First-principles data

| Formula | Space group | System | Method | Result | experiment |
|---|---|---|---|---|---|
| GaBiTeO6 | P312, no. 149 | (11-20) surface, 10.4 Å thin film | TM | electron affinity (EA) 4.57 eV | - |
| LaAgOSe | P4/nmm | (100) surface, 6.1 Å film | vdW-DF2 | electron affinity (EA) 3.66 eV | - |
| Cs2Ag2TiS4 | P42/mcm | - | DD-PBE0 | calculated widest gap in the density of states around EF 2.957 eV; calculated ε(lowest unoccupied) − ε(highest occupied) 2.957 eV | optical gap = 2.44 eV (at an unstated temperature, from optical measurements) |
| CaRb2H4 | I4/mmm, no. 139 | - | hybrid DFT (HSE06) | calculated band gap Eg 4.45 eV | - |